First-principles data

Q: What does DFT-PBE give for epsilon-FeSi (P213) (+1% biaxial strain in the (111) plane)?
A: The V/N is 11.2 Å3/atom.

Q: What does DFT-PBEsol give for cubic SrHfO3 (Pm-3m)?
A: The V/N is 13.9 Å3/atom.

Task: estimate the DFT-PBEsol result for tetragonal zirconium oxysulfide (P4/nmm) (+1% uniaxial deformation along [110]).
Answer: me* 0.41 mₑ

Q: What does DFT-PBE give for Mn3Ge (P63/mmc)?
A: The a is 5.169 angstrom, the unit-cell edge length c is 4.179 angstrom, the D_calc is 8.157 g/cm3, the ⟨dNN⟩ is 2.520 angstrom, the shortest Ge–neighbor distance in the first coordination shell is 2.585 angstrom and the distance from germanium to the furthest atom in its first coordination sphere is 2.597 angstrom.
Experiment gives it a = 5.347 Å (D0_19, composition Mn3.4Ge).

Q: What does PBE+U give for RbGdSiSe4 (P212121)?
A: The net magnetization is 1.00 μB per atom.

Task: estimate the PET-MAD-S 1.6 (machine-learned potential) result for GaAl2N3 (Cm) (ordering with Cm symmetry, 39% of pairs unlike).
Answer: V/N 10.7 Å3/atom

Q: What does DFT-PBE give for GaAlAsSb (P3m1) (remark: doubtful)?
A: The C44 is 29.78 GPa, the isotropic Poisson ratio (VRH) is 0.314, the Vickers hardness (empirical model) is 3.457 GPa, the polycrystalline P-wave velocity is 4.304 km s⁻¹, the transverse wave speed cT in a polycrystalline solid is 2.242 km s⁻¹ and the Debye temperature from elastic wave velocities is 249.8 K.

Q: What does DFT-PBEsol give for InAl3As4 (Cm) (+2% strain along [001], no Poisson relaxation)?
A: The ⟨dNN⟩ is 2.488 angstrom, the shortest In–neighbor distance in the first coordination shell is 2.605 angstrom and the distance from indium to the furthest atom in its first coordination sphere is 2.636 angstrom.

Task: estimate the DFT-PBEsol result for InPN2 (P3m1).
Answer: D_calc 5.011 g/cm3, ⟨dNN⟩ 1.802 angstrom, a 2.972 angstrom, unit-cell edge length c 7.530 angstrom and first-shell ⟨d⟩ at the P site 1.544 angstrom

Q: What does HSE06@PBE give for ZnCdGa4O8 (F-43m) (biaxially strained by -1.5% in the (001) plane)?
A: The theoretical band gap Eg is 3.63 eV.

Task: estimate the PET-MAD-S 1.6 (machine-learned potential) result for vacancy-ordered double perovskite rubidium hexachlorostannate.
Answer: V/N 29.1 Å3/atom
When Rb2SnCl6 (Fm-3m) is measured, the volume is 28.94 Å³/atom (diffraction).

Q: What does rSCAN give for rock salt potassium bromide (Fm-3m)?
A: The theoretical band gap Eg is 4.87 eV.
In the lab, it shows a band gap of 7.5 eV.